DFT results

Task: estimate the hybrid DFT (HSE06) result for rhombohedral MnIr₂Al₄ [R3̄m].
Answer: calculated band gap 0.00 eV

In experiments on Pd3Pb (Pm-3m), the volume is 16.16 Å³/atom (diffraction).
Task: estimate the WC result for Cu3Au-type Pd₃Pb.
Answer: volume 16.6 Å³/atom

Measurements on Au (Fm-3m) find a volume of 16.88 Å³/atom (293 K, diffraction).
Q: What does SCAN+rVV10 give for body-centered cubic Au?
A: The volume is 16.9 Å³/atom.

Task: estimate the DFT (PBEsol) result for Ge2Sn2S3Se [R-3m].
Answer: volume 21.9 Å³/atom